DFT results

## P<sub>2</sub>Te<sub>2</sub>S (R-3m, rhombohedral)
HSE06+D3 results
mass density: 5.144 g/cm³
average nearest-neighbor distance: 2.615 Å
cell parameter a: 3.720 Å
cell length c: 28.21 Å
mean distance between the phosphorus site and the 6 closest atoms: 2.621 Å

## Mg<sub>2</sub>ScNbO<sub>6</sub> (Fm-3m, cubic)
DD-PBE0 results
theoretical minimum vertical band gap: 2.625 eV

## Hf<sub>6</sub>VSb<sub>2</sub> (P-62m, hexagonal)
rev-vdW-DF2 results
density of states within about 0.2 eV of the Fermi energy: 0.789 states/eV per atom

## C<sub>8</sub>H<sub>2</sub>Cl<sub>4</sub>O<sub>4</sub> (C2/m, monoclinic), at a pressure of 3 GPa
rVV10 results
cell volume per atom: 12.4 Å^3/atom

## ordered AlP<sub>0.2</sub>Sb<sub>0.8</sub> (I-4, tetragonal), at a pressure of 4.5 GPa
PBEsol results
hole eff. mass (directional harmonic avg.): 0.240 m₀

## Y2CoPt (P4/mmm)
v2-sregTM results
total magnetic moment per atom: 0.18 Bohr magnetons per atom

## Ca2FeMoO6 (I4/m), on the lattice of Sr2FeMoO6
HSE06 results
remark: doubtful
theoretical band gap E<sub>g</sub>: 0.00 eV

## Al2S3 (Imm2)
PBEsol results
hole eff. mass (directional harmonic avg.): 1.067 m₀

## RbCN (R3m), on the lattice of KCN
BEEF-vdW results
theoretical minimum vertical band gap: 5.804 eV

## TiCoPtAl (F-43m, cubic), -2.4% [001] uniaxial strain
PBEsol results
total magnetic moment per atom: 0.36 Bohr magnetons per atom

## W<sub>6</sub>SnPb (Pm-3, cubic)
HSE06 results
density of states within about 0.2 eV of the Fermi energy: 0.405 states/eV per atom

## Li3VO4 (I4/mmm), on the lattice of Li3NbO4
LDA results
remark: doubtful: the gap is so narrow that the bands may be crossed or inverted
theoretical band gap E<sub>g</sub>: 0.09 eV
expt.: unstrained Li3VO4 (Pmn21): optical gap = 3.87 eV (single crystal, UV-visible transmission edge)

## In<sub>4</sub>SiO<sub>8</sub> (C2/m, monoclinic)
r2SCAN results
mass density: 6.039 g/cm³
average nearest-neighbor distance: 1.965 Å
cell parameter a: 13.24 Å
b-axis length: 3.191 Å
cell length c: 10.10 Å
conventional unit-cell parameter β: 127.5 °

## NaTiPO<sub>5</sub> (C2/c, monoclinic)
LDA results
remark: doubtful: it includes the strain energy of another functional's geometry
formation energy per atom: -3.01 eV atom⁻¹

## Cu<sub>2</sub>ZnSnS<sub>4</sub> (C2, monoclinic)
GW (G₀W₀@r2SCAN) results
theoretical band gap E<sub>g</sub>: 0.73 eV

## InSbS<sub>3</sub> (P3m1, trigonal), fixed InSbSe<sub>3</sub> cell
LDA results
theoretical minimum vertical band gap: 1.078 eV

## Ni<sub>5</sub>Li<sub>2</sub>Sn (I4/mmm, tetragonal)
r2SCAN results
remark: doubtful: it includes the strain energy of another functional's geometry
formation energy per atom: 0.06 eV atom⁻¹

## As2SO2 (C2), +4.5% biaxial strain in the (001) plane, other dimensions held
LDA results
hole eff. mass (directional harmonic avg.): 1.209 m₀

## La<sub>3</sub>TaS<sub>7</sub> (Cmcm, orthorhombic), biaxial ε<sub>∥</sub> = +2%, (001) plane
HSE06 results
theoretical band gap E<sub>g</sub>: 1.98 eV

## TlBiS2 (R3m)
r2SCAN results
elastic constant C<sub>33</sub>: 59.95 GPa
elastic constant C<sub>44</sub>: 15.08 GPa
VRH Poisson's ratio: 0.297
polycrystalline P-wave velocity: 2.966 km s⁻¹
S-wave velocity of the polycrystalline material: 1.593 km s⁻¹
Debye temperature (elastic): 175.3 K

## SrI2 (P63/mmc)
DSH results
theoretical band gap E<sub>g</sub>: 3.71 eV

## WSi (P2<sub>1</sub>3, cubic), +4.5% [111] uniaxial strain
LDA results
cell volume per atom: 14.3 Å^3/atom

## B3N2P (Fmm2), at 1 GPa
r2SCAN+D3(BJ) results
cell volume per atom: 11.2 Å^3/atom

## 3R-GaSe, at a pressure of 3 GPa
HSE06+D3 results
theoretical minimum vertical band gap: 1.844 eV
expt.: GaSe (R3m) at ambient pressure: band gap = 2.1 eV (Photoluminescence)

## Hg3Be2Te5 (R-3m)
PBEsol results
cell volume per atom: 23.8 Å^3/atom

## TiOCl (Pmmn, orthorhombic), -2.25% [010] uniaxial strain
r2SCAN+D3(BJ) results
longest Ti bond length in the first coordination shell: 2.096 Å

## C<sub>10</sub>H<sub>8</sub>N<sub>2</sub> (P2<sub>1</sub>/c, monoclinic), +1% [001] uniaxial strain
HSE06+D3 results
cell parameter a: 3.952 Å
b-axis length: 9.186 Å
cell length c: 11.62 Å
mass density: 1.230 g/cm³
average nearest-neighbor distance: 1.163 Å
minimum first-shell coordination distance d<sub>min</sub> of N: 1.169 Å
expt.: C10H8N2 (P21/c): a = 3.975, b = 9.263, c = 11.591 Å (100 K, diffraction, on the paper's own axes)

## ordered Mg<sub>0.5</sub>Cd<sub>0.5</sub>Se<sub>0.75</sub>Te<sub>0.25</sub> (C2, monoclinic)
PET-MAD-S 1.6+D3(BJ) (machine-learned potential) results
formation energy per atom: -1.02 eV atom⁻¹

## C6H6N2O5 (P21/c), at 4 GPa
rVV10 results
cell volume per atom: 8.5 Å^3/atom
expt.: C6H6N2O5 (P21/c) at ambient pressure: volume = 10.14 Å³/atom (150 K, diffraction)

## NiSbO<sub>2</sub> (C222<sub>1</sub>, orthorhombic), alternating spin-up and spin-down (100) planes
PBEsol results
total magnetic moment per atom: 0.00 Bohr magnetons per atom

## SnVS<sub>3</sub>Se (Pm, monoclinic)
r2SCAN+rVV10 results
cell volume per atom: 21.5 Å^3/atom

## Ge2Bi2S5 (P-3m1), -1.2% biaxial strain in the (0001) plane
r2SCAN+rVV10 results
cell parameter a: 3.877 Å
cell length c: 15.81 Å
mass density: 5.838 g/cm³
average nearest-neighbor distance: 2.699 Å
minimum first-shell coordination distance d<sub>min</sub> of Ge: 2.697 Å
longest Ge bond length in the first coordination shell: 2.712 Å